Computed values

compound	space group	case	method	remark	result	experiment
delafossite CuAlO2	R-3m	+1% biaxial strain in the (10-10) plane	DFT-PBEsol	-	minimum optical phonon frequency ω$_{min}$ at the Γ point (imaginary modes negative) 152.7 cm⁻¹; mean clamped-ion dielectric constant 5.656; mean long-wavelength refractive index 2.378	unstrained CuAlO2 (R-3m): electronic permittivity 3.6 (single crystal, along c, refractive index from interference fringes)
MgPb$_{2}$SnS$_{4}$	P2/m	-1.2% uniaxial strain along [100]	DFT (LDA)	-	calculated E$_{g}$ 0.00 eV	-
Sr$_{2}$BaAl	P4mm	-	DFT (LDA)	-	cell volume per atom 40.0 Å³/atom	-
PdIn$_{2}$	I4/mcm	-1.6% biaxial strain in the (100) plane	DFT-HSE06	without LO-TO splitting	highest optical phonon frequency at Γ 202 cm⁻¹	-
Mg$_{2}$HfIn	P4/mmm	-	SOGGA11	-	electronic DOS in a window of about ±0.2 eV centered on the Fermi energy 0.451 states/eV per atom; ⟨v$_{F}$⟩ 5.231 10⁵ m/s; Voigt–Reuss–Hill shear modulus 39.07 GPa; E$_{VRH}$ 96.07 GPa; C$_{11}$ 100.8 GPa; C$_{12}$ 53.13 GPa	-
CuSiAsTe	R3m	-	DFT-PBEsol	-	cell volume per atom 23.1 Å³/atom	-
Sn$_{5}$CdS$_{6}$	C2/m	-	SCAN+rVV10	doubtful: it includes the strain energy of another functional's geometry	formation energy -0.47 eV per atom	-
zinc-blende indium monophosphide	F-43m	-2% biaxial strain in the (110) plane	Vashishta (force field)	without LO-TO splitting	highest optical phonon frequency at Γ 340 cm⁻¹	unstrained InP (zinc blende (B3), F-43m): highest zone-centre phonon 306.9 cm⁻¹ (confocal micro-Raman)
Zr$_{2}$HgN	Cmcm	-	PET-OMat-S (machine-learned potential)	-	bulk modulus K 132 GPa	-
In$_{3}$Al$_{2}$AsSb$_{4}$	R3m	-1% biaxial strain in the (0001) plane	BEEF-vdW	without LO-TO splitting	highest optical phonon frequency at Γ 335 cm⁻¹	-
mercury(II) selenide	Pnma	-2.25% biaxial strain in the (100) plane, other dimensions held	r2SCAN+D3(BJ)	-	minimum optical phonon frequency ω$_{min}$ at the Γ point (imaginary modes negative) 15.66 cm⁻¹	-
Ir2SbAsSe2	P21	-1.5% uniaxial strain along [001]	PET-OMAD-S (machine-learned potential)	-	cell volume per atom 18.5 Å³/atom	-